CoFe3PdNi [Pm] by HSE06 → calculated bandgap energy 0.0 eV
GdZn2Si2 [I4/mmm] by r²SCAN → calculated bandgap energy 0.0 eV
wurtzite InAs [P63mc] by r2SCAN0 → calculated bandgap energy 1.4 eV; vs expt.: InAs (wurtzite, P63mc): band gap 0.44 eV (nanostructure, 300 K, polarized photocurrent spectroscopy)
orthorhombic Pt₃Rb₂Se₄ [Fmmm] by GW (G0W0 from PBE) → calculated bandgap energy 1.9 eV